{"formula": "anatase-type iridium dioxide", "xc": "r2SCAN+D3(BJ)", "E_form [eV/atom]": -0.62, "experiment": "IrO2 (P42/mnm): formation enthalpy = -240.2 kJ/mol"}
{"formula": "PtLi4", "sg": "Im-3m", "xc": "PET-OMat-S (machine-learned potential)", "volume [Å^3/atom]": 19.6}
{"formula": "ordered Ga0.75Al0.25As", "sg": "Fmm2", "xc": "PBEsol", "volume [Å^3/atom]": 23.0}
{"formula": "Ti5CN4", "sg": "R-3m", "case": "biaxially strained by +2% in the (0001) plane", "xc": "PET-OMAD-S (machine-learned potential)", "volume [Å^3/atom]": 9.6}
{"formula": "cubic aluminum trifluoride", "xc": "r2SCAN+SOC", "volume [Å^3/atom]": 11.6, "experiment": "AlF3 (R-3c): volume = 10.90 Å³/atom (diffraction)"}
{"formula": "ordered Ga0.5Al0.5N", "sg": "Cm", "case": "biaxially strained by -2.4% in the (100) plane", "xc": "PBE", "electron band mass [m_e]": 0.25}
{"formula": "V2Se8I", "sg": "I422", "case": "+1.5% [110] uniaxial strain, lateral dimensions fixed", "xc": "PBE", "nearest-neighbor distance averaged over all atoms [Å]": 2.485, "d_min(Se–first shell) [Å]": 2.359, "largest Se–ligand distance in the first coordination shell [Å]": 2.641}
{"formula": "cubic perovskite calcium hafnium oxide", "sg": "Pm-3m", "case": "under an applied pressure of 9 GPa", "xc": "PBE", "remark": "doubtful", "direction-averaged hole mass m_h (harmonic mean) [m_e]": 1.264}
{"formula": "defect chalcopyrite CdGa2Se4", "sg": "I-4", "xc": "PBEsol", "volume [Å^3/atom]": 25.3, "experiment": "volume = 25.28 Å³/atom (diffraction)"}
{"formula": "BC2N", "sg": "Pmm2", "case": "uniaxial [010] strain of +1.5%", "xc": "PBE", "ΔE vs. the undeformed cell [meV atom⁻¹]": 3.411, "uniaxial normal stress (compression negative) [GPa]": 12.42}
{"formula": "TiCl3", "case": "sheet", "xc": "PBE", "maximum atom-resolved spin moment [μB]": 0.752}
{"formula": "ordered Hf0.25Ti0.75O2", "sg": "C2/m", "xc": "GLLB-SC", "direction-averaged hole mass m_h (harmonic mean) [m_e]": 3.208}
{"formula": "ordered MoS1.5Te0.5", "sg": "P3m1", "case": "uniaxial [11-20] strain of +0.5%", "xc": "rVV10", "a-axis lattice constant [Å]": 3.307, "unit cell dimension c [Å]": 12.85, "D_calc [g/cm3]": 5.654, "nearest-neighbor distance averaged over all atoms [Å]": 2.496, "d_min(Mo–first shell) [Å]": 2.436, "largest Mo–ligand distance in the first coordination shell [Å]": 2.743}
{"formula": "AlTaCSi", "sg": "R3m", "xc": "r2SCAN", "average DOS within approximately ±0.2 eV of the Fermi level [states/eV per atom]": 0.244, "mean Fermi velocity ⟨v_F⟩ [10⁵ m/s]": 6.762}
{"formula": "ZnCdS2O8", "sg": "Amm2", "xc": "PBEsol", "E_form [eV/atom]": -1.44}
{"formula": "Mo3Ru5", "sg": "Pmm2", "case": "+3% biaxial strain in the (001) plane", "xc": "r2SCAN", "largest Mo–ligand distance in the first coordination shell [Å]": 2.878, "(001) out-of-plane strain [%]": -2.375}